Calculated properties

HSE06 predicts that BeZnSe2 in P-4m2 has an electronic dielectric constant of 5.81, a refractive index of 2.41, a birefringence δ of 0.018, an electronic zero-frequency reflectivity R(0) of 0.171 and an electronic polarizability αe of 11.7 Å³ per formula unit. HSE06 predicts that SrGeSe2 in Pmc21 has an electronic dielectric constant of 9.16, a refractive index of 3.03, a birefringence δ of 0.700, an electronic zero-frequency reflectivity R(0) of 0.253 and an electronic polarizability αe of 18.0 Å³ per formula unit. r²SCAN gives NbHf2Te2 in I4/mmm an electron-phonon interaction constant λel-ph of 0.38, a proportion of the total e-ph coupling strength λ carried by the three lowest-lying branches of 27 %, a critical temperature for superconductivity of 0.15 K, an anisotropic Tc of 0.18 K, a Tc^McMillan of 0.18 K and an Allen-Dynes superconducting critical temperature of 0.19 K. r2SCAN + SOC predicts that ZnHg2Se3 in Cc (remark: The undoped crystal's own electrons and holes change the coefficient by 10 μV/K or more up to 10¹⁹ per cm³ at 300 K, up to 10²⁰ at 600 K and up to 10²⁰ at 900 K, and the second set's often at heavier doping and lower temperature too. Those values, of which some even have their sign reversed, hang on the gap, and on giving electrons and holes the same relaxation time. r2SCAN usually makes a gap too narrow. HSE06 gives these bands a gap of 0.47 eV) has an undoped electrical conductivity over relaxation time at 300 K of 0.38 ×10¹⁸ per Ω m s, an undoped electrical conductivity over relaxation time at 600 K of 1.1 ×10¹⁸ per Ω m s and an undoped electrical conductivity over relaxation time at 900 K of 2.1 ×10¹⁸ per Ω m s. r2SCAN+U predicts that Ca2MnTiO6 in P21/c has a root-mean-square displacement of titanium atoms along a at 298 K of 0.059 Å, a √⟨u_b²⟩ of Ti at 298 K of 0.059 Å, a root-mean-square displacement of titanium along the c axis at 298 K of 0.059 Å, a root-mean-square displacement of oxygen atoms along a at 298 K of 0.073 Å, a √⟨u_b²⟩ of O at 298 K of 0.076 Å and a root-mean-square displacement of oxygen along the c axis at 298 K of 0.074 Å. r2SCAN + SOC predicts that YbZnPb in P63mc (remark: The undoped crystal's own electrons and holes change the coefficient by 10 μV/K or more up to 10²¹ per cm³ at 300 K, up to 10²¹ at 600 K and up to 10²¹ at 900 K, and the second set's often at heavier doping and lower temperature too. Those values, of which some even have their sign reversed, hang on the overlap, and on giving electrons and holes the same relaxation time. r2SCAN can close a real gap) has an undoped electrical conductivity over relaxation time at 300 K of 77 ×10¹⁸ per Ω m s, an undoped electrical conductivity over relaxation time at 600 K of 120 ×10¹⁸ per Ω m s and an undoped electrical conductivity over relaxation time at 900 K of 160 ×10¹⁸ per Ω m s. r2SCAN+U and HSE06 predicts that ZnNiFe4O8 in R3m has a maximum e33 over all directions of 0.22 C/m2, an effective d33 along the optimum direction of 1.1 pC/N, a max. piezo charge constant d (shear mode) of 1.8 pC/N, an absolute value of the hydrostatic piezoelectric charge coefficient of 0.3 pC/N, a largest longitudinal open-circuit electric field per unit uniaxial stress of 10.8 mV m/N and a largest squared electromechanical coupling coefficient for thickness vibration of 0.2 %. HSE06 + SOC predicts that free holes in trigonal yttrium oxysulfide has a maximum power factor divided by relaxation time at 300 K of 13 ×10¹⁰ W/(m K² s), a maximum power factor divided by relaxation time at 600 K of 30 ×10¹⁰ W/(m K² s) and a maximum power factor divided by relaxation time at 900 K of 45 ×10¹⁰ W/(m K² s). PBEsol+U gives scheelite-type potassium perruthenate a highest infrared-active longitudinal optical mode frequency of 907 cm-1. r2SCAN+U and HSE06 predicts that Fe3MnCa4O10 in P21/c has a static dielectric constant κ of 15.6. r²SCAN gives Na3GaB4O9 in P21/m a mean vibrational wavenumber of the Na sublattice of 192 cm-1, a mean vibrational wavenumber of the Ga sublattice of 255 cm-1, a mean vibrational wavenumber of the B sublattice of 886 cm-1 and a mean vibrational wavenumber of the O sublattice of 552 cm-1. r²SCAN gives ScSeS in P-1 (remark: without LO-TO splitting) an ω_max(Γ) of 302 cm-1. r²SCAN gives rock-salt gallium nitride a calculated minimum direct band gap of 3.38 eV. In experiments on GaN (wurtzite, P63mc), the band gap is 3.4 eV (optical). r2SCAN+U predicts that PtNiF6 in R-3 (T/K = 600) has a phonon thermal conductivity along the a axis of 4.7 W m-1 K-1, a b-axis lattice thermal conductivity of 4.7 W m-1 K-1 and a lattice thermal conductivity along the c axis of 6.4 W m-1 K-1. HSE06 + SOC predicts that holes in ZrBeSi in P63/mmc has a maximum power factor divided by relaxation time at 300 K of 16 ×10¹⁰ W/(m K² s), a maximum power factor divided by relaxation time at 600 K of 28 ×10¹⁰ W/(m K² s) and a maximum power factor divided by relaxation time at 900 K of 25 ×10¹⁰ W/(m K² s). r2SCAN+U gives K2FeF5 in C2/m a shortest Fe–F bond length of 1.90 Å and a shortest K–F bond length of 2.62 Å.